Computed values

When Pb (P63/mmc) is measured, a = 3.48, c = 5.59 Å (diffraction). When Pb (Fm-3m) is measured, the density is 11.35 g/cm³ (rolled). When hcp Pb (P6_3/mmc) is calculated with GGA-PBEsol, the density is 11.51 g/cm³, the mean distance to the nearest neighbour is 3.440 Å, the lattice constant a is 3.440 Å, the lattice constant c is 5.834 Å and the mean distance from the Pb site to its 12 nearest neighbours is 3.485 Å. When MnPd3B2C2 (P-6m2) is calculated with DFT-LDA, the energy of formation is 0.44 eV per atom. We ran GGA-PBE on Fe6PtGe (P4/mmm) (under uniaxial strain of -2.4% in the [001] direction) and found that its lattice constant a is 3.805 Å, its lattice constant c is 6.866 Å, its density is 10.07 g/cm³, its mean distance to the nearest neighbour is 2.543 Å, its shortest distance from Fe to its first shell of neighbours is 2.524 Å and its longest distance from Fe to its first shell of neighbours is 2.691 Å. When AlIn3Sb2As2 (Pm) is calculated with GGA-PBE (remark: doubtful: it includes the strain energy of another functional's geometry), the energy of formation is -0.20 eV per atom. We ran DFT-LDA on ScBi2SbTe6 (R3m) and found that its energy of formation is -0.44 eV per atom. When PbCdSSe (Pmm2) is calculated with PET-OMat-S (machine-learned potential), the volume is 27.7 Å³ per atom. When In2GaAlO6 (Cm) is calculated with HSE06@PBE, the theoretical band gap is 3.37 eV. We ran PET-OMAD-S (machine-learned potential) on TiVGe2Si2 (F222) and found that its lowest optical phonon at the zone centre (negative if imaginary) is 130.1 cm⁻¹. When InGaAlSb3 (Imm2) (strained +4.5% in shear between [010] and [100]) is calculated with GGA-PBE, the theoretical band gap is 0.00 eV. We ran r2SCAN+D3(BJ) on a two-dimensional (2D) nanosheet of As2Te3 (biaxially strained in plane by +1.6%) and found that its electron affinity is 4.29 eV. When Sc2InN3 (Immm) ((001) plane strained biaxially by -1.2%) is calculated with GGA-PBEsol, the energy relative to the unstrained cell is 4.815 meV/atom and the mean in-plane stress, positive in tension is -5.359 GPa. When SnGeO4 (Cmmm) (under uniaxial strain of -1.2% in the [010] direction) is calculated with rigid-ion Morse (force field), the volume is 10.5 Å³ per atom. When Zn6SeSTe4 (P3) is calculated with SevenNet-l3i5 (machine-learned potential), the lowest optical phonon at the zone centre (negative if imaginary) is 43.38 cm⁻¹. When WMoS3Te (P3m1) is calculated with PBE+D3(BJ), the theoretical band gap is 0.18 eV. When MoN (hexagonal) is measured, the density is 9.18 g/cm³ (theoretical (full) density). We ran GGA-PBEsol on MoN (P6_3mc) (B4-type starting model) and found that its density is 7.927 g/cm³, its mean distance to the nearest neighbour is 1.965 Å, its lattice constant a is 2.934 Å, its lattice constant c is 6.178 Å and its shortest distance from Mo to another atom is 1.965 Å. We ran MACE-MPA-0 (machine-learned potential) on TaCuAl (Cmmm) and found that its bulk modulus is 147 GPa. Experiment gives unstrained Si3N4 (α, P31c) a = 7.748 Å (X-ray diffraction) and a density of 3.2 g/cm³ (ceramic, hot pressed). We ran GGA-PBE on alpha-Si3N4 (under uniaxial strain of -1.6% in the [11-20] direction) and found that its lattice constant a is 7.805 Å, its lattice constant c is 5.678 Å, its density is 3.143 g/cm³, its mean distance to the nearest neighbour is 1.735 Å, its shortest distance from Si to its first shell of neighbours is 1.729 Å and its longest distance from Si to its first shell of neighbours is 1.760 Å. When BiCuCoSn (P3m1) is calculated with DFT-LDA, the volume is 17.7 Å³ per atom. We ran GLLB-SC on Cd2Zn2S3Se (P3m1) (on the lattice of Mg2Zn2S3Se) and found that its mean electron mass is 0.17 electron masses. When ScInGaN3 (P3m1) ((10-10) plane strained biaxially by -2.4%) is calculated with AM05, the theoretical band gap is 1.63 eV. We ran r²SCAN on Ta4GaTe4Se4 (F-43m) and found that its energy of formation is -0.69 eV per atom. We ran SevenNet-0 (machine-learned potential) on MgHf2Ti (Pmm2) and found that its energy of formation is 0.12 eV per atom. We ran optB88-vdW on CaPdCoAs2 (P-4m2) and found that its density of states within about 0.4 eV of the Fermi level is 0.681 states/eV per atom and its largest spin moment on one atom is 1.173 μB. When Ge8SSe7 (Pm) is calculated with HSE06@PBE, the theoretical band gap is 1.21 eV.